DFT results

[DFT-HSE06] Fe7Ti5O18 (iron titanium oxide) [#1]: theoretical band gap = 1.0 eV
[r²SCAN+U] Mn5V4O12 (manganese vanadium oxide) [#15], neutral missing vanadium atom, vanadium chemical potential at its upper limit: formation energy = 3.6 eV
[DFT-HSE06] pyrochlore Sm2Hf2O7: volume = 13 Å³ per atom
[DFT-r2SCAN] Pt12Si5 [I4/m], (110) surface: work function = 5.1 eV
[RPBE] inverse perovskite Nd3InN(100) slab: adsorption energy of N by RPBE = -1.49 eV
[DFT-r2SCAN] Fe-Pt compound Fe4Pt [#87], interstitial beryllium: binding energy of one added Be atom = -2.63 eV, volume that one added Be atom takes up = 12.2 Å³, change of the cell's net moment with one Be atom added = -1.15 μB
[DFT-r2SCAN] TaV2W2Si10 (tantalum vanadium tungsten silicide) [#139], (110) face: surface energy = 2.3 J/m²
[RPBE] V6NiSi [Pm-3], (100) surface: adsorption energy of H by RPBE = -0.77 eV, adsorption energy of N by RPBE = -2.48 eV, adsorption energy of H less that of N by RPBE = 1.71 eV
[DFT-r2SCAN] PtGa15Sn8O32 (platinum gallium tin oxide) [#1], (101) face: surface energy = 0.7 J/m²
[DFT-HSE06] TaNb2O6 (tantalum niobium oxide) [#136]: magnetic moment = 0.1 μB per atom
[DFT-r2SCAN] V6IrSi (vanadium iridium silicide) [#200]: volume = 13 Å³ per atom
[DFT-r2SCAN] SrZn2As2 (strontium zinc arsenide) [#164]: volume = 22 Å³ per atom
[DFT-HSE06] Sr3Sc4O9 (strontium scandium oxide) [#146]: theoretical band gap = 5.4 eV
[r²SCAN0] Rb16Hg7PdF32 (rubidium mercury palladium fluoride) [#123] (remark: the magnetic order is undecided): magnetic moment = 0.0 μB per atom
[DFT-r2SCAN] Sr2PdIn3 [Cm], neutral Pd vacancy, Pd-rich: formation energy = 1.7 eV
[DFT-r2SCAN] Zn3Mn9O16 (zinc manganese oxide) [#115], (110) face: surface energy = 1.2 J/m²
[DFT-r2SCAN] Hf15NbO32 (hafnium niobium oxide) [#1], (011) face: surface energy = 1.3 J/m²
[DFT-HSE06] HfTi2O6 (hafnium titanium oxide) [#60]: theoretical least direct gap = 4.87 eV, theoretical band gap with spin-orbit coupling = 4.85 eV
[r²SCAN+rVV10] CaAs (calcium arsenide) [#189], (11-22) face: surface energy = 0.9 J/m²
[DFT-HSE06] Mg4Nb2O9 [P-3c1]: formation energy = -2.8 eV per atom; vs expt.: formation enthalpy = -4424 kJ/mol (powder, DSC heat of reaction of MgO with Nb2O5)
[DFT-HSE06] Na5Zr2F13 [C2/m]: theoretical band gap = 8.6 eV
[HSEsol] MgZn3Se4 (magnesium zinc selenide) [#121]: theoretical band gap = 2.6 eV
[DFT-r2SCAN] Cu8C (copper carbide) [#225]: volume = 11 Å³ per atom
[DFT-HSE06] LuInO3 (lutetium indium oxide) [#73], carriers: electrons: least vertical distance from the electrons' band to the next, near its edge, in HSE06, up to 5 eV = 2.58 eV